First-principles data

Formula, Symmetry, Method, Calculated bandgap [eV], observed
triclinic AuBaF6, #2, GW (G0W0 from r2SCAN), 3.60, -
monoclinic F12HgK2Zn3, #12, HSE06, 0.00, -
orthorhombic N2SiSr, #64, r2SCAN, 3.15, "N2SiSr (P21/c): optical gap = 4.2 eV (roughly, at an unstated temperature)"
triclinic AmF6KNa, #2, HSE06, 3.21, -